Calculations on ordered Sn0.5Ge0.5S (R-3m) with GGA-PBEsol yield a second-order elastic constant C44 of 62.12 GPa, a Hill-averaged Poisson ratio of 0.242, a longitudinal wave speed cL in a polycrystal of 4.925 km s⁻¹, a polycrystalline shear wave velocity of 2.874 km s⁻¹ and a θD^el of 342.5 K.
With GFN1-xTB (tight binding), we obtain for ordered AlP0.5As0.5 (P3m1) a second-order elastic constant C44 of 27.61 GPa, a Hill-averaged Poisson ratio of 0.296, a Vickers hardness predicted by an empirical model of 4.900 GPa, a longitudinal wave speed cL in a polycrystal of 6.020 km s⁻¹, a polycrystalline shear wave velocity of 3.243 km s⁻¹ and a θD^el of 387.6 K.
Calculations on ordered Hg0.5Zn0.5Te (P6_3mc) with Stillinger-Weber (force field) yield a second-order elastic constant C44 of 13.70 GPa, a Hill-averaged Poisson ratio of 0.341, a longitudinal wave speed cL in a polycrystal of 3.178 km s⁻¹, a polycrystalline shear wave velocity of 1.562 km s⁻¹ and a θD^el of 166.4 K.
Calculations on ordered Na0.5Li0.5BiO3 (R3) with MACE-MPA-0 (machine-learned potential) yield a second-order elastic constant C44 of 9.09 GPa, a Hill-averaged Poisson ratio of 0.298, a longitudinal wave speed cL in a polycrystal of 3.375 km s⁻¹, a polycrystalline shear wave velocity of 1.812 km s⁻¹ and a θD^el of 248.5 K.
With GFN1-xTB (tight binding), we obtain for InGaAlP3 (P3m1) a second-order elastic constant C44 of 25.92 GPa, a Hill-averaged Poisson ratio of 0.306, a Vickers hardness predicted by an empirical model of 4.724 GPa, a longitudinal wave speed cL in a polycrystal of 5.555 km s⁻¹, a polycrystalline shear wave velocity of 2.934 km s⁻¹ and a θD^el of 342.5 K.
Calculations on CSi9 (R3m) with MACE-MPA-0 (machine-learned potential) yield a second-order elastic constant C44 of 41.27 GPa, a Hill-averaged Poisson ratio of 0.281, a Vickers hardness predicted by an empirical model of 6.800 GPa, a longitudinal wave speed cL in a polycrystal of 7.897 km s⁻¹, a polycrystalline shear wave velocity of 4.357 km s⁻¹ and a θD^el of 546.2 K.
With SevenNet-0 (machine-learned potential), we obtain for InB3P2Sb2 (R3m) a second-order elastic constant C44 of 19.44 GPa, a Hill-averaged Poisson ratio of 0.355, a Vickers hardness predicted by an empirical model of 4.197 GPa, a longitudinal wave speed cL in a polycrystal of 4.892 km s⁻¹, a polycrystalline shear wave velocity of 2.317 km s⁻¹ and a θD^el of 295.4 K.
With DFT-LDA, we obtain for SnSi5 (P3m1) a second-order elastic constant C44 of 49.39 GPa, a Hill-averaged Poisson ratio of 0.235, a Vickers hardness predicted by an empirical model of 8.119 GPa, a longitudinal wave speed cL in a polycrystal of 6.827 km s⁻¹, a polycrystalline shear wave velocity of 4.019 km s⁻¹ and a θD^el of 476.6 K.
With SevenNet-l3i5 (machine-learned potential), we obtain for NbSiC2 (P6_3mc) a second-order elastic constant C44 of 33.48 GPa, a Hill-averaged Poisson ratio of 0.350, a longitudinal wave speed cL in a polycrystal of 7.295 km s⁻¹, a polycrystalline shear wave velocity of 3.501 km s⁻¹ and a θD^el of 506.1 K.
Calculations on Ge5Si7 (P3m1) with PET-OMat-S (machine-learned potential) yield a second-order elastic constant C44 of 44.92 GPa.
With SevenNet-0 (machine-learned potential), we obtain for ordered Cd0.5Hg0.5Se0.5Te0.5 (P3m1) a second-order elastic constant C44 of 8.17 GPa, a Hill-averaged Poisson ratio of 0.396, a longitudinal wave speed cL in a polycrystal of 2.735 km s⁻¹, a polycrystalline shear wave velocity of 1.135 km s⁻¹ and a θD^el of 118.4 K.
Calculations on InSbSe2Te (R3m) with PET-MAD-S 1.6+D3(BJ) (machine-learned potential) yield a second-order elastic constant C44 of 12.91 GPa and a Hill-averaged Poisson ratio of 0.305.
Calculations on ordered In0.5Al1.5BN3 (P3m1) with PET-MAD-S 1.6 (machine-learned potential) yield a second-order elastic constant C44 of 84.94 GPa and a Hill-averaged Poisson ratio of 0.382.
With MACE-MPA-0 (machine-learned potential), we obtain for NbMo2 (P-3m1) a second-order elastic constant C44 of 129.3 GPa, a Hill-averaged Poisson ratio of 0.351, a longitudinal wave speed cL in a polycrystal of 6.500 km s⁻¹, a polycrystalline shear wave velocity of 3.117 km s⁻¹ and a θD^el of 410.2 K.
With MACE-MPA-0 (machine-learned potential), we obtain for ordered NiAs0.5Sb0.5 (P-6m2) a second-order elastic constant C44 of 52.86 GPa, a Hill-averaged Poisson ratio of 0.316, a longitudinal wave speed cL in a polycrystal of 4.771 km s⁻¹, a polycrystalline shear wave velocity of 2.473 km s⁻¹ and a θD^el of 325.9 K.
Calculations on ordered Cd0.5Hg0.5S0.75Se0.25 (P3m1) with Stillinger-Weber (force field) yield a second-order elastic constant C44 of 26.59 GPa, a Hill-averaged Poisson ratio of 0.293, a longitudinal wave speed cL in a polycrystal of 3.959 km s⁻¹, a polycrystalline shear wave velocity of 2.142 km s⁻¹ and a θD^el of 241.2 K.
Calculations on Ag2CuAl9 (P4/mmm) with EAM (force field) yield a second-order elastic constant C44 of 37.30 GPa, a Hill-averaged Poisson ratio of 0.357, a longitudinal wave speed cL in a polycrystal of 5.650 km s⁻¹, a polycrystalline shear wave velocity of 2.664 km s⁻¹ and a θD^el of 351.9 K.
Calculations on ordered In0.5Sc0.5N (P3m1) (on the lattice of InAlN2) with PET-MAD-S 1.6 (machine-learned potential) yield a second-order elastic constant C44 of 21.96 GPa.
Calculations on Cd3SSe2 (I-4m2) with SevenNet-0 (machine-learned potential) yield a second-order elastic constant C44 of 19.35 GPa, a Hill-averaged Poisson ratio of 0.366, a longitudinal wave speed cL in a polycrystal of 3.589 km s⁻¹, a polycrystalline shear wave velocity of 1.649 km s⁻¹ and a θD^el of 180.7 K.
Calculations on Ag3In4 (I4/mmm) with MACE-MPA-0 (machine-learned potential) yield a second-order elastic constant C44 of 6.46 GPa, a Hill-averaged Poisson ratio of 0.434, a longitudinal wave speed cL in a polycrystal of 2.461 km s⁻¹, a polycrystalline shear wave velocity of 0.842 km s⁻¹ and a θD^el of 100.5 K.
When CoAl (Pm-3m) is measured, the Debye temperature is 630 K (calorimetric, adiabatic low-temperature calorimetry). With DFT-LDA, we obtain for B2 cobalt aluminide (Pm-3m) a second-order elastic constant C44 of 161.7 GPa, a Hill-averaged Poisson ratio of 0.247, a longitudinal wave speed cL in a polycrystal of 7.557 km s⁻¹, a polycrystalline shear wave velocity of 4.381 km s⁻¹ and a θD^el of 654.1 K.
Calculations on TaMoCo4 (P-6m2) with MACE-MPA-0 (machine-learned potential) yield a second-order elastic constant C44 of 74.52 GPa, a Hill-averaged Poisson ratio of 0.328, a longitudinal wave speed cL in a polycrystal of 5.402 km s⁻¹, a polycrystalline shear wave velocity of 2.731 km s⁻¹ and a θD^el of 392.8 K.
With GGA-PBE, we obtain for Sr3CdF8 (Pm-3m) a second-order elastic constant C44 of 20.65 GPa, a Hill-averaged Poisson ratio of 0.332, a longitudinal wave speed cL in a polycrystal of 4.861 km s⁻¹, a polycrystalline shear wave velocity of 2.438 km s⁻¹ and a θD^el of 322.9 K.
Calculations on hafnium phosphide (Fm-3m) with GGA-PBE yield a second-order elastic constant C44 of 47.31 GPa, a Hill-averaged Poisson ratio of 0.270, a longitudinal wave speed cL in a polycrystal of 5.131 km s⁻¹, a polycrystalline shear wave velocity of 2.879 km s⁻¹ and a θD^el of 363.8 K.